Computed values

LAK run on 1T-SnS2, bromine at the sulfur position (Br_S), on 1 of 18 sublattice sites (remark: doubtful: it includes the strain energy of another functional's geometry) finished: ΔE_sub = 0.34 eV
HSE06 run on barite-type KBF4, (100) facet, 13.0 Å slab finished: ionization energy = 9.66 eV
r2SCAN run on Ca2IrPd3Sn4 in #115, strontium at the calcium position (Sr_Ca), on 1 of 8 sublattice sites finished: lattice parameter a = 4.419 Å, unit-cell edge length c = 11.28 Å, average nearest-neighbor distance at the 16-coordinate dopant site = 3.502 Å, atomic volume change ΔΩ/Ω_0 = 0.703 %
r2SCAN run on Cs4LiAg3Ti2Te8 in #5 finished: effective mass of electrons = 0.92 m_0
HSE06 run on Zr8Cu in I4/mmm, (100) surface, 9.5 Å film finished: calculated energy band gap = 0.00 eV
HISS run on BaCo2F6 in P-31m, (11-20) surface, 10.6 Å film (remark: doubtful: it includes the strain energy of another functional's geometry) finished: surface energy γ = 0.51 J/m^2
r2SCAN run on La4AsTe3 in #166, (10-10) facet, 3.8 Å slab finished: near-Fermi-level density of states (DOS, window half-width ≈ 0.2 eV) = 0.924 states/eV per atom
r2SCAN run on K2PbZrSe4 in #10, arsenic at the selenium position (As_Se) (6-fold site), on 1 of 16 sublattice sites finished: lattice parameter a = 7.390 Å, cell length b = 4.137 Å, unit-cell edge length c = 7.912 Å, average nearest-neighbor distance at the 6-coordinate dopant site = 3.050 Å, atomic volume change ΔΩ/Ω_0 = -0.539 %
r2SCAN run on Sr2InAs2 in #9 finished: lattice parameter a = 4.331 Å, cell length b = 16.67 Å, unit-cell edge length c = 8.552 Å
r2SCAN run on TaCoCuAl in #216, (110) facet, 4.2 Å slab (remark: doubtful: the gap is so narrow that the bands may be crossed or inverted) finished: calculated minimum direct energy gap = 0.272 eV
MS-PBEl run on Ru4IrNiAl4 in #99, (110) facet, 8.3 Å slab finished: WF = 4.82 eV
HSE06 run on Sn3Ge3N8 in #44 finished: m_h* (harmonic average over directions) = 0.744 m_0, shear modulus (VRH average) = 130.0 GPa, Hill-averaged Young's modulus = 325.3 GPa, polycrystalline Poisson's ratio ν (Hill average) = 0.251, Vickers hardness (empirical model) = 19.63 GPa, longitudinal acoustic velocity (polycrystalline average) = 7.417 km/s
HSE12s run on VSiSb in #129 finished: near-Fermi-level density of states (DOS, window half-width ≈ 0.2 eV) = 0.117 states/eV per atom
r2SCAN-L run on Cu3Si, (0001)-oriented film, thickness ≈ 8 Å, Pd substituted for the outermost Cu (remark: doubtful) finished: near-Fermi-level density of states (DOS, window half-width ≈ 0.2 eV) = 0.430 states/eV per atom
OFR2 run on Ti4MoC5 in #166 finished: near-Fermi-level density of states (DOS, window half-width ≈ 0.4 eV) = 0.266 states/eV per atom
r2SCAN run on Ba3Nb2TiO9 in P-3m1, neutral F interstitial, 30-atom cell finished: largest displacement of a host atom = 0.631 Å
r2SCAN run on MgRhZn in #107, silver at the magnesium position (Ag_Mg), on 1 of 9 sublattice sites finished: near-Fermi-level density of states (DOS, window half-width ≈ 0.4 eV) = 0.282 states/eV per atom
r2SCAN run on Cu2GeSe3 in #36 finished: volume = 21.6 Å³ per atom; vs lab value: Cu2GeSe3 (Cc): volume = 21.48 Å³/atom (293 K, diffraction)
r2SCAN+SOC run on Sn2GeSi9 in P3m1, As substituting for Ge, 1 in 4 finished: near-Fermi-level density of states (DOS, window half-width ≈ 0.4 eV) = 0.144 states/eV per atom
PBEsol run on Li2CaBr4 in #12 finished: isotropic aggregate V_S = 1.387 km/s, Debye temperature (elastic) = 152.1 K
r2SCAN run on K2LaReN4 in #82, (100) facet, 9.1 Å slab finished: ⟨d_NN⟩ = 2.116 Å, geometric slab thickness excluding atomic radii = 7.877 Å, minimum nearest-neighbour distance = 1.763 Å
HSE06 run on Pb2AuI7 in #2, neutral native iodine interstitial (I_i), 30-atom host supercell (remark: doubtful) finished: calculated widest gap in the density of states around E_F = 0.674 eV
PBEsol run on Sr6PtBi2 in P-62m, neutral Pt-on-Bi antisite, 27-atom cell, from the pure elements finished: formation energy = 0.93 eV
PBEsol run on TaRuB in Pmma, neutral Ru vacancy (3-fold site), 36-atom cell finished: near-Fermi-level density of states (DOS, window half-width ≈ 0.4 eV) = 0.456 states/eV per atom